Simulation summary

BaLaFe2O6 [P4/mmm]; PET-OMat-S (machine-learned potential); second-order elastic constant C44 94.02 GPa; ν (Hill average) 0.264; isotropic aggregate VP 6.249 km/s; vt (polycrystal) 3.541 km/s; Debye characteristic temperature from elastic data 504.2 K
MnLaSiN [P4/nmm, tetragonal], -3.6% uniaxial strain along [001]; DFT-LDA; mean atomic volume 15 Å³ per atom
Al2CoIr2VTi2 [I-4, tetragonal]; PET-OMat-S (machine-learned potential); isotropic shear modulus μ (Hill approximation) 90.63 GPa; E_VRH 232.5 GPa; maximum zone-centre phonon frequency ω_max of the modelled cell 384.8 cm⁻¹; energy relative to the P-4m2 ordering with 100% unlike pairs 63.14 meV atom⁻¹; ν (Hill average) 0.283; isotropic aggregate VP 5.615 km/s
HfAg2Rb2Se4 [C222, orthorhombic]; DFT (PBEsol); formation energy per atom -0.9 eV atom⁻¹
Al3Cu2CoTaScLi [Pm, monoclinic], +1.6% biaxial strain in the (001) plane; r2SCAN meta-GGA; cell parameter a 6.336 Å; unit-cell parameter b 3.900 Å; cell length c 6.287 Å; theoretical density 6.042 g/cm³; average nearest-neighbour interatomic distance 2.484 Å; distance from lithium to the closest atom in its first coordination shell 2.680 Å
TiAlLaO5 [C2/c, monoclinic]; DFT (PBEsol); formation energy per atom -3.3 eV atom⁻¹
Sr4Hf3O10 [I4/mmm]; r2SCAN meta-GGA; cell parameter a 4.099 Å; cell length c 29.10 Å; theoretical density 7.104 g/cm³; average nearest-neighbour interatomic distance 2.192 Å
PbReF6 [R-3]; HLE17 (remark: doubtful); electron effective mass 3.82 m_0
Sn3CuAg8 [P3m1, trigonal], at 1 GPa; rVV10 (remark: doubtful); average DOS within approximately ±0.4 eV of the Fermi level 0.368 states/eV per atom
C18H10Cl2N2O4 [P21/c]; DFT-LDA (remark: doubtful: it includes the strain energy of another functional's geometry); formation energy per atom -0.2 eV atom⁻¹
CuCaF6 [R-3, rhombohedral]; DFT (PBEsol) (remark: doubtful: the average over energy may be far from the value at the Fermi level itself, and can even change the other way); average DOS within approximately ±0.2 eV of the Fermi level 0.651 states/eV per atom
SnRu4Nb3 [R-3m, rhombohedral]; PET-MAD-S 1.6 (machine-learned potential); formation energy per atom -0.3 eV atom⁻¹
VNiO3 [R-3, rhombohedral]; DFT (PBEsol) (remark: doubtful; without LO-TO splitting); maximum zone-center phonon frequency (no LO-TO splitting) 633 cm⁻¹
NbLa3O7 [Cmcm, orthorhombic], +2.4% shear strain between [001] and [100]; SevenNet-l3i5 (machine-learned potential); ΔE vs. the undeformed cell 2.131 meV atom⁻¹; shear stress component 1.858 GPa
Hf3Te2Se [C2/m, monoclinic], on the lattice of Ti3Te2Se; r²SCAN+D3(BJ); theoretical energy band gap 0.0 eV
lanthanum yttrium oxide [P-6m2, hexagonal], +1.6% biaxial strain in the (0001) plane; r2SCAN meta-GGA; mean atomic volume 21 Å³ per atom
AlGaMgSe2STe [P1, triclinic]; DFT (PBEsol); electron effective mass 0.22 m_0
PdZr3Hf3Sb2 [P-62m, hexagonal]; HSE06 hybrid DFT; average DOS within approximately ±0.2 eV of the Fermi level 0.409 states/eV per atom
NbAs [I41md]; rev-vdW-DF2; second-order elastic constant C44 84.20 GPa; ν (Hill average) 0.270; isotropic aggregate VP 5.971 km/s; vt (polycrystal) 3.352 km/s; Debye characteristic temperature from elastic data 424.6 K; vs expt.: Debye temperature 450 K (Weyl semimetal phase, single crystal, calorimetric, thermal relaxation calorimetry)
GaCuMg2Se4 [I-4, tetragonal], at 2 GPa; LDA+U; theoretical smallest valence-to-conduction band gap at the same k-point 1.342 eV
SnPt6W [P4/mmm, tetragonal]; AM05 (remark: doubtful: it includes the strain energy of another functional's geometry); formation energy per atom -0.3 eV atom⁻¹
Cd4PbSe5 [Imm2, orthorhombic], -4.5% uniaxial strain along [001]; HSE06 hybrid DFT; theoretical energy band gap 1.9 eV
MnMoTa2 [Fm-3m, cubic]; HSE06 hybrid DFT; formation energy per atom 0.2 eV atom⁻¹
Hf2TaS4Se2 [P3m1, trigonal]; HSE06+D3(BJ); theoretical energy band gap 0.0 eV